DFT results

AgCu2AlO4 in I-42m; r2SCAN+rVV10; largest spin moment on one atom 0.677 μB
HfNi5Al4 in P4/mmm; optB88-vdW; density of states within about 0.2 eV of the Fermi level 0.599 states/eV per atom
chalcopyrite MgSiP2 in I-42d, uniaxial strain ε = -1.5% along [001]; PBEsol; volume 20.6 Å³/atom [observed: unstrained MgSiP2 (I-42d): volume 20.65 Å³/atom (diffraction)]
Ba2Sr2AsBiO in Imm2; PBEsol (remark: doubtful); static dielectric constant 28.6
AgYTe2 in R3m; PET-OMat-S (machine-learned potential); volume 38.6 Å³/atom
VF2Cl2 in P2/c, at p = 4.5 GPa; rVV10; density of states within about 0.2 eV of the Fermi level 0.656 states/eV per atom; spin polarisation near the Fermi level 100 %; largest spin moment on one atom 0.868 μB
KNO3 in R32; SevenNet-0 (machine-learned potential); lowest optical phonon at the zone centre (negative if imaginary) -29.42 cm⁻¹
KNaS in P63/mmc; LDA (remark: doubtful: it relaxed to a cell whose proportions differ from the given one's by over 8%); volume 23.1 Å³/atom
Pb6SSe5 in C2/m; PET-OMat-S (machine-learned potential); lowest optical phonon at the zone centre (negative if imaginary) 11.98 cm⁻¹
AgPd in I41/amd; PBEsol; density of states within about 0.2 eV of the Fermi level 0.383 states/eV per atom; Drude plasma energy (mean over directions) 4.668 eV; Drude plasma energy (in the basal plane) 4.812 eV; Drude plasma energy (along c) 4.367 eV; resistivity times mean free path, ρλ (mean over directions) 17.28 10⁻¹⁶ Ω m²; resistivity times mean free path, ρλ (in the basal plane) 16.77 10⁻¹⁶ Ω m²
RbAlPH in P63mc, +3% biaxial strain in the (0001) plane; B3LYP+SOC; volume 23.4 Å³/atom
Lu2NO in R-3m; LDA; volume 12.4 Å³/atom
HfNb2Mo in P4/mmm; PBEsol; bulk modulus 170 GPa
WMo2Se2Te4 in P3m1, ε_biax = -2% in the (0001) plane; HISS; calculated band gap 1.14 eV
K2Pt3Te4 in Fmmm; r2SCAN+rVV10+SOC (remark: doubtful: it relaxed to a cell whose proportions differ from the given one's by over 8%); formation energy -0.59 eV/atom
NaBiO2 in C2/c; PET-OMAD-S (machine-learned potential); mean lattice thermal conductivity at 300 K 2.017 W/(m K); mean lattice thermal conductivity at 300 K with a single isotope of each element 2.018 W/(m K)
Cu2AlBSe4 in I-4; LDA; calculated band gap 1.47 eV
shcherbinaite (V2O5); MACE-MPA-0 (machine-learned potential) (remark: doubtful: it relaxed to a cell whose proportions differ from the given one's by over 8%; without LO-TO splitting); highest zone-center phonon 1019 cm-1 [observed: highest zone-centre phonon 992 cm⁻¹ (Raman spectroscopy)]
CaNiSi2 in R3m; SevenNet-0 (machine-learned potential); elastic constant C44 28.27 GPa; Poisson's ratio (Hill average) 0.336; longitudinal speed of sound in a polycrystal 5.457 km/s; transverse speed of sound in a polycrystal 2.712 km/s; elastic Debye temperature 346.9 K
Cu2Si in P4/nmm, lattice parameters set to Ni2Si values; r2SCAN; density of states within about 0.2 eV of the Fermi level 0.265 states/eV per atom; Drude plasma energy (mean over directions) 9.103 eV; Drude plasma energy (in the basal plane) 9.891 eV; Drude plasma energy (along c) 7.278 eV; resistivity times mean free path, ρλ (mean over directions) 6.877 10⁻¹⁶ Ω m²; resistivity times mean free path, ρλ (in the basal plane) 5.879 10⁻¹⁶ Ω m²
AgPt3 in Pmmm; PBEsol (remark: without LO-TO splitting); highest zone-center phonon 195 cm-1
AlBN2 in P3m1, [11-20], [1-100] shear strain component = +6.75%; PBEsol; mean distance to the nearest neighbour 1.618 Å; shortest distance from B to its first shell of neighbours 1.516 Å; longest distance from B to its first shell of neighbours 1.516 Å
Mo2Cr3Fe in R-3m, uniaxial strain ε = +1.5% along [11-20]; PBEsol; volume 12.5 Å³/atom
Mg3Zn2Se5 in R-3m; GW (G0W0@r2SCAN); calculated band gap 1.66 eV
BaAuIn2Ge in I4mm; OFR2; volume 25.3 Å³/atom
Ca2ZrMnO6 in Fm-3m, lattice parameters set to Sr2ZrMnO6 values; MS-B86bl; largest spin moment on one atom 2.747 μB
Pt4CuAl3 in P4/mmm, lattice parameters set to Ni4CuAl3 values; TM; density of states within about 0.2 eV of the Fermi level 0.336 states/eV per atom
PdSb2 in Pnnm, uniaxial strain ε = +1.2% along [010]; PBEsol+DMFT; largest lasting moment of a d shell in the paramagnet 0.018 μB; largest instantaneous moment of a d shell 0.773 μB; mass enhancement of the quasiparticles 1.009
Hf2SnTiO8 in Cmm2; MVS (remark: doubtful); electron effective mass 1.42 m_e
LaTiNO2 in I212121; SCAN0; calculated smallest direct gap 3.227 eV
Al5B2P2As5 in R3m; PBEsol; electron effective mass 0.26 m_e
Bi3O4Br in P4/mmm; HSE06; electron effective mass 0.28 m_e